Calculated properties

[PBEsol] C40 niobium disilicide: volume = 14.4 Å³/atom; vs measured: volume = 14.60 Å³/atom (diffraction)
[r2SCAN+rVV10] triclinic Na2SbBr5 in P-1, (001) facet: ionization energy = 6.89 eV
[HSE06+D3] hexagonal potassium lithium telluride (KLiTe) in P63/mmc: calculated least direct gap = 3.55 eV, density = 3.40 g/cm³
[r2SCAN+rVV10] trigonal bismuth telluride (Bi3Te) in P-3m1: largest atomic moment = 0.37 μB, magnetisation = 0.00 T, size of the spin polarisation at Fermi level = 0.00 %
[r²SCAN] Cu2ZnSiSe4 in I-4: energy of formation = -0.49 eV/atom
[r²SCAN] tetragonal YZr4C4O in I4/m: calculated band gap = 0.00 eV
[r2SCAN+rVV10] Mg5Pd5Sb in P3m1: energy of formation = -0.68 eV/atom
[r2SCAN+rVV10] tetragonal indium gallium arsenide (InGa3As4) in I-42m, (102) facet: ionization energy = 5.16 eV
[anisotropic Eliashberg theory in r2SCAN] tetragonal intermetallic Zr2Nb4In in I4/mmm: superconducting temperature by anisotropic Eliashberg theory in r2SCAN = 12.8 K
[HSE06] tetragonal Zn3SiAs2Se2 in P-4m2: calculated band gap = 1.38 eV
[phonons alone in r2SCAN, at 300 K] hexagonal Ti2GeN in P63/mmc, spin-orbit: if heavy: phonon-limited resistivity at 300 K in r2SCAN, with any correction for spin-orbit coupling = 19.37 μΩ cm, mean free path of electrons at 300 K in r2SCAN, with any correction for spin-orbit coupling = 5.7 nm
[r²SCAN] monoclinic Sc9Mo11Ge4Si12 in Pm: bulk modulus = 166 GPa
[r²SCAN] orthorhombic La2Ta3O8S2 in Pnnm: net moment = 0.00 μB/atom
[r²SCAN] orthorhombic lithium calcium bromide (LiCaBr5) in Pnma: static permittivity = 20.0
[r²SCAN] tetragonal Hf4Ti2RhIr5Bi2Sb4 in P-4m2: energy of formation = -0.88 eV/atom
[r²SCAN] AgAuGa2Te4 in I-4: volume = 30.3 Å³/atom